Computed values

Within LDA+U, rhombohedral AgCrSSe [R3m] (+1.5% uniaxial strain along [0001]) is found to have a net spin moment of 0.75 μB/atom.
Fe5Si3 [P63/mcm] (-1% biaxial strain in the (0001) plane) was studied in PBE, where its ε_⊥ (normal to the (0001) plane) equals 0.563 %.
Within LDA, AlB3N4 [Amm2] (remark: doubtful) is found to have a direction-averaged hole mass m_h (harmonic mean) of 1.337 m₀.
Within PBE, cubic Ni-V compound NiV2 [Fm-3m] (remark: without LO-TO splitting) is found to have a top zone-centre optical mode of 229 cm-1.
Within SCAN, hexagonal titanium cobalt aluminum nitride (Ti4CoAlN2) [P-6m2] (+1.5% uniaxial strain along [0001]) is found to have a density of electronic states g(E) within roughly 0.2 eV on either side of the Fermi level of 0.758 states/eV per atom.
Within vdW-DF-C09, monoclinic hafnium zirconium molybdenum carbide (Hf2ZrMoC4) [C2/m] (remark: doubtful: it includes the strain energy of another functional's geometry) is found to have a formation enthalpy of -0.80 eV/atom.
Within PBE+D3(BJ), InGa2Al2Sb5 [Imm2] (-1% biaxial strain in the (100) plane) is found to have a volume per atom of 30.1 Å^3/atom.
CsLaCl4 [R-3m] (on the lattice of CsLuCl4) was studied in SevenNet-l3i5 (machine-learned potential), where its second-order elastic constant C44 equals 14.24 GPa.
tetragonal scandium phosphate [I-4] was studied in PBEsol, where its incompressibility equals 58 GPa.
Within rigid-ion Morse (force field), Sr2ZrTiO6 [I4/m] (-3% biaxial strain in the (110) plane) is found to have a volume per atom of 12.7 Å^3/atom.
Li4PdCdPb2 [R3m] was studied in PBE, where its volume per atom equals 19.2 Å^3/atom.
Within SevenNet-0 (machine-learned potential), cubic scandium nitride (+3% biaxial strain in the (001) plane) is found to have an elastic strain energy of 19.17 meV/atom and an avg. in-plane stress (+ = tension) of 8.933 GPa.
tetragonal Sc2O2Se [I4/mmm] (at 5 GPa) was studied in PET-OMat-S (machine-learned potential), where its volume per atom equals 14.3 Å^3/atom.
orthorhombic ordered Ge0.5Si0.5O2 [Pmn21] was studied in HSE06@PBE, where its calculated electronic band gap equals 4.86 eV.
HfPtS2Te2 [Pm] (+1% biaxial strain in the (001) plane) was studied in rev-vdW-DF2, where its d_max from S to its first coordination shell equals 2.620 angstrom and its ε_⊥ (normal to the (001) plane) equals -1.092 %.
Within MACE-MPA-0 (machine-learned potential), rhombohedral ordered HgS0.6Se0.4 [R3m] is found to have a volume per atom of 28.7 Å^3/atom.
Within LDA, tetragonal Cs2FI [P4/mbm] is found to have a calculated lowest direct band-gap energy E_dir of 3.054 eV.
Within PBE, VTaC2 [P-6m2] is found to have a volume per atom of 10.2 Å^3/atom.
trigonal zinc mercury sulfide (Zn2HgS3) [P3m1] was studied in Stillinger-Weber (force field), where its incompressibility equals 85 GPa.
rhombohedral iron palladium [R-3m] was studied in MEAM (force field), where its volume per atom equals 13.7 Å^3/atom.
gallium phosphide was studied in PBEsol (remark: without LO-TO splitting), where its top zone-centre optical mode equals 357 cm-1. When GaP (F-43m) is measured, the highest zone-centre phonon is 367 cm⁻¹ (zinc blende, Raman spectroscopy).
Within PBEsol, Mo3AlC2 MAX phase is found to have a volume per atom of 12.2 Å^3/atom.
tetragonal ordered Cd0.2Zn0.8Se [I-4m2] was studied in PBE+D3(BJ), where its formation enthalpy equals -0.57 eV/atom.
Within PBE, hexagonal molybdenum mononitride [P63/mmc] (+1.6% biaxial strain in the (10-10) plane) is found to have a volume per atom of 10.3 Å^3/atom. When unstrained MoN (P63mc) is measured, the volume is 10.01 Å³/atom (diffraction).
tetragonal YSiGeNbS8 [I-4m2] (-3% biaxial strain in the (001) plane, other dimensions held) was studied in HSE06@PBE, where its calculated electronic band gap equals 1.87 eV.
orthorhombic Cr2OSI2 [Pmm2] (at 1 GPa) was studied in LDA, where its volume per atom equals 21.2 Å^3/atom.
monoclinic ordered Sn0.5Ge0.5Se0.25Te0.75 [Cm] was studied in PBE, where its cell length a equals 14.45 angstrom, its unit-cell parameter b equals 4.309 angstrom, its unit-cell parameter c equals 7.758 angstrom, its ρ_calc equals 5.932 g/cc, its ⟨d_NN⟩ equals 2.872 angstrom and its cell angle beta (conventional cell) equals 101.8 deg.
tetragonal Fe-Co-Pd compound Fe4Co3Pd [P4/mmm] was studied in PET-OMat-S (machine-learned potential), where its volume per atom equals 12.2 Å^3/atom.
tetragonal manganese selenide [I-4m2] (-3.6% biaxial strain in the (110) plane, other dimensions held) was studied in WC, where its net spin moment equals 0.00 μB/atom.
Within PBE0@PBE, monoclinic aluminum sulfide [Cc] (on the lattice of Al2Se3) is found to have a calculated electronic band gap of 4.35 eV. When unstrained Al2S3 (wurtzite) is measured, the band gap is 4.1 eV (298 K).
rhombohedral AlBSb2 [R3m] was studied in r2SCAN+D3(BJ), where its density of electronic states g(E) within roughly 0.2 eV on either side of the Fermi level equals 0.020 states/eV per atom.
Within GFN1-xTB (tight binding), Si5CGe4 [Imm2] is found to have an incompressibility of 87 GPa.